Computed values

Compound; Space group; System; Theory; Remark; Result; experiment
CTiW; P3m1; -; PBE; doubtful: it includes the strain energy of another functional's geometry; enthalpy of formation -0.50 eV per atom; -
V3Ga (vanadium-gallium); Cmmm; -; SCAN; -; "average DOS within approximately ±0.2 eV of the Fermi level 1.073 states/eV per atom; mean carrier speed at the Fermi energy 2.966 10⁵ m/s"; -
Fe2S3 (iron(III) sulfide); R-3c; -; PBE; doubtful; average DOS within approximately ±0.2 eV of the Fermi level 0.486 states/eV per atom; -
Cu2CdHfO4; P4mm; -; rVV10; -; enthalpy of formation -1.31 eV per atom; -
CoGeTi; P-62m; -; RPBE; doubtful: the average over energy may be far from the value at the Fermi level itself, and can even change the other way; "average DOS within approximately ±0.2 eV of the Fermi level 0.813 states/eV per atom; spin polarisation of the electronic states near the Fermi level 10.78 %"; -
MoS3SeW; P3m1; +1% biaxial strain in the (0001) plane; GFN1-xTB (tight binding); -; "total energy per atom referenced to zero strain 2.199 meV atom⁻¹; average in-plane stress (σ_xx + σ_yy)/2 (tensile > 0) 1.956 GPa"; -
HfSeTe; -; 2D slab, +1.2% biaxial strain in its plane; HSE06; -; EA 4.80 eV; -
clinocervantite (antimony tetroxide); -; -; HSE06; -; calculated smallest direct gap 3.461 eV; SbO2 (Pna21): band gap 3.26 eV (powder, UV-vis absorption at room temperature)
CoFe2Ni; Pmmm; +2% biaxial strain in the (001) plane, other dimensions held; LDA; -; "average DOS within approximately ±0.2 eV of the Fermi level 1.619 states/eV per atom; mean carrier speed at the Fermi energy 2.081 10⁵ m/s; spin polarisation of the electronic states near the Fermi level 30.29 %; largest single-site spin moment (m_max) 1.899 Bohr magnetons; average in-plane stress (σ_xx + σ_yy)/2 (tensile > 0) 9.923 GPa"; -
MoReS2Se2; P3m1; -; PBE+D3(BJ); -; "lattice parameter a 3.183 angstrom; lattice parameter c 12.41 angstrom; ρ 7.692 g/cm3; average nearest-neighbor distance 2.437 angstrom"; -
ZnIn2GeO6; P-6m2; -; MACE-MPA-0 (machine-learned potential); -; bulk modulus K 113 GPa; -
AsGaInP; Cm; -1% biaxial strain in the (010) plane; PET-OMat-S (machine-learned potential); -; "total energy per atom referenced to zero strain 1.916 meV atom⁻¹; average in-plane stress (σ_xx + σ_yy)/2 (tensile > 0) -1.235 GPa"; -
GaInSb2; C2/m; -; LDA; -; volume per atom 24.5 Å3/atom; -
FeNiPt; P3m1; -1% biaxial strain in the (0001) plane; PBE; -; strain along the (0001) plane normal 0.717 %; -
Ga2NP; P-4m2; at 2 GPa; PBE; -; "lattice parameter a 3.547 angstrom; lattice parameter c 4.987 angstrom; ρ 4.881 g/cm3; average nearest-neighbor distance 2.115 angstrom; shortest Ga nearest-neighbour distance 2.055 angstrom; maximum first-shell bond length around gallium 2.295 angstrom"; -
MgPb; R-3m; -; PBEsol; -; bulk modulus K 41 GPa; -
CoPd; P4/mmm; no spin; r²SCAN; -; volume per atom 12.6 Å3/atom; -
MgI2 (magnesium iodide); R-3m; -2.4% biaxial strain in the (0001) plane; SevenNet-l3i5+D3(BJ) (machine-learned potential); without LO-TO splitting; maximum zone-center phonon frequency (no LO-TO splitting) 240 cm^-1; -
Al3As2P; P3m1; -; PBEsol; without LO-TO splitting; maximum zone-center phonon frequency (no LO-TO splitting) 426 cm^-1; -
Mn (manganese); I4/mmm; -; WC; -; "average DOS within approximately ±0.4 eV of the Fermi level 1.333 states/eV per atom; largest single-site spin moment (m_max) 1.073 Bohr magnetons"; Mn (α (A12), I-43m): ordered moment 0.5 μB (for Mn, 24g2 site)
C2Mg2O3Se3; C2; -; r²SCAN; -; calculated smallest direct gap 2.601 eV; -
CoPdSi4; I41/amd; -; PBEsol; -; average DOS within approximately ±0.4 eV of the Fermi level 0.214 states/eV per atom; -
Ag3Pd3Sn2; Pm; -; LDA; -; enthalpy of formation -0.29 eV per atom; -
KSc2TaO6; P4mm; -; PBE; doubtful; CBM effective mass 0.98 m_e; -
WC-type tungsten mononitride; -; -0.75% biaxial strain in the (0001) plane; PBEsol; -; calculated band-gap energy 0.00 eV; -
ZrO2 (zirconia); P42/nmc; -3% biaxial strain in the (100) plane; RPBE; -; CBM effective mass 0.80 m_e; -
GeO6Pb2; C222; -; PBE; -; calculated smallest direct gap 0.764 eV; -
K2CuAs; Cmcm; at 3 GPa; PBE; -; lowest optical phonon frequency at Γ (imaginary shown as negative) 78.06 cm^-1; -
TaNbP2; P-6m2; at 16 GPa; PBE+rVV10L; -; volume per atom 14.8 Å3/atom; -
Ni2Ge (dinickel germanide); P63/mmc; +2% biaxial strain in the (0001) plane; PET-MAD-S 1.6 (machine-learned potential); -; "total energy per atom referenced to zero strain 11.89 meV atom⁻¹; average in-plane stress (σ_xx + σ_yy)/2 (tensile > 0) 8.013 GPa"; -
Co4NiAl5; P4/m; -2.4% biaxial strain in the (001) plane; TPSS; -; "average DOS within approximately ±0.2 eV of the Fermi level 0.437 states/eV per atom; spin polarisation of the electronic states near the Fermi level 40.90 %; largest single-site spin moment (m_max) 0.353 Bohr magnetons"; -
NaBiO2; P4mm; -; LDA; doubtful: it relaxed to a cell whose proportions differ from the given one's by over 8%; volume per atom 14.8 Å3/atom; NaBiO2 (C2/c): volume 15.60 Å³/atom (diffraction)